With optB86b-vdW, we obtain for cubic GaAgFr2F6 (#225) an average volume per atom of 17.7 Å³ per atom. With DFT-HSE06, we obtain for orthorhombic Ge4Se2STe (#65) an average volume per atom of 22.5 Å³ per atom. With DFT-HSE06, we obtain for orthorhombic Au2TiSc (#51) (remark: doubtful: the cell isn't fully relaxed) an average volume per atom of 18.3 Å³ per atom. Calculations on tetragonal Al3Mn2 (#139) with DFT-PBEsol yield an average volume per atom of 12.7 Å³ per atom. Calculations on monoclinic Pt2TiSe5Te (#8) with rVV10 yield an average volume per atom of 24.1 Å³ per atom. Calculations on trigonal ZnHg2Be3Se6 (#156) with DFT-r2SCAN yield an average volume per atom of 21.9 Å³ per atom. With DFT-r2SCAN, we obtain for CuZn2Ge (Pmm2) an average volume per atom of 14.7 Å³ per atom. Calculations on rhombohedral CuGeAsTe (#160) with TM yield an average volume per atom of 24.0 Å³ per atom. Calculations on tetragonal Cu4NiRu (#123) with DFT-HSE06 yield an average volume per atom of 11.9 Å³ per atom. With SevenNet-l3i5 (machine-learned potential), we obtain for MgZn4Se2Te3 (R3m) (+1% uniaxial strain along [1-100]) an average volume per atom of 28.2 Å³ per atom. Calculations on tetragonal GaCs4Br5 (#79) with r2SCAN0 yield an average volume per atom of 45.4 Å³ per atom. With DFT-PBEsol, we obtain for orthorhombic IrTa (#62) an average volume per atom of 15.9 Å³ per atom. As measured, IrTa (Pmma) has a volume of 15.47 Å³/atom (diffraction). Calculations on Pd5ZnP (P4/mmm) with PET-OMat-S (machine-learned potential) yield an average volume per atom of 15.1 Å³ per atom. With MACE-MPA-0 (machine-learned potential), we obtain for monoclinic AlGaInAs3 (#9) an average volume per atom of 25.4 Å³ per atom. With DFT-r2SCAN, we obtain for orthorhombic perovskite InYO3 ((001) biaxial strain, ε = +3%) an average volume per atom of 13.3 Å³ per atom. Measurements on unstrained InYO3 (P63cm) find a volume of 13.86 Å³/atom (diffraction). Calculations on monoclinic SnZrSe2Te2 (#6) with HSE06+D3(BJ) yield an average volume per atom of 27.3 Å³ per atom. Calculations on BeZn4S5 (I-4m2) (+2.4% biaxial strain in the (001) plane) with PET-OMAD-S+D3(BJ) (machine-learned potential) yield an average volume per atom of 18.0 Å³ per atom. With DFT-r2SCAN, we obtain for tetragonal CuAg2SbS4 (#121) an average volume per atom of 22.4 Å³ per atom. Calculations on rhombohedral Al2GaB2Sb5 (#160) (-1.5% uniaxial deformation along [0001]) with DFT-PBEsol yield an average volume per atom of 24.1 Å³ per atom. With DFT (LDA), we obtain for tetragonal Cu2RuV (#123) an average volume per atom of 11.9 Å³ per atom. With DFT-PBEsol, we obtain for tetragonal Ni4Mn3Co (#123) (+2.4% uniaxial deformation along [110]) (remark: not the ground state) an average volume per atom of 10.6 Å³ per atom. Calculations on tetragonal CrTa3 (#123) ((100) biaxial strain, ε = +1%) with MS1 yield an average volume per atom of 16.2 Å³ per atom. With DFT-PBEsol, we obtain for NaAgF6 (R-3) (+2% uniaxial strain along [1-100]) (remark: doubtful: two programs disagree under PBEsol) an average volume per atom of 14.7 Å³ per atom. Calculations on orthorhombic Bi4YLa3 (#65) with vdW-DF2 yield an average volume per atom of 38.6 Å³ per atom. With DFT-PBEsol, we obtain for tetragonal InRhHf4 (#123) ((001) biaxial strain, ε = -1.2%) an average volume per atom of 19.8 Å³ per atom. Calculations on monoclinic Cu5Co (#10) with PET-OMat-S (machine-learned potential) yield an average volume per atom of 11.7 Å³ per atom. With r2SCAN+D3(BJ)-ATM, we obtain for Zn2SiO4 phase II (pressurized to 3 GPa) an average volume per atom of 11.0 Å³ per atom. In experiments on Zn2SiO4 (R-3) at ambient pressure, the volume is 12.46 Å³/atom (diffraction). With OFR2, we obtain for tetragonal Mg2NaRbAs2 (#99) an average volume per atom of 26.3 Å³ per atom. With DFT-HSE06, we obtain for monoclinic In2HgSe2Te2 (#5) an average volume per atom of 33.0 Å³ per atom. Calculations on trigonal Mg2GeO4 (#164) with DFT (LDA) yield an average volume per atom of 10.8 Å³ per atom. Experimentally, Mg2GeO4 (Fd-3m) has a volume of 10.01 Å³/atom (diffraction). With DFT-r2SCAN, we obtain for orthorhombic Ru4LuYGe2Si2 (#38) an average volume per atom of 16.8 Å³ per atom. With vdW-DF3-opt1, we obtain for trigonal LaCaNaF6 (#143) ((0001) biaxial strain, ε = -1%) an average volume per atom of 13.0 Å³ per atom.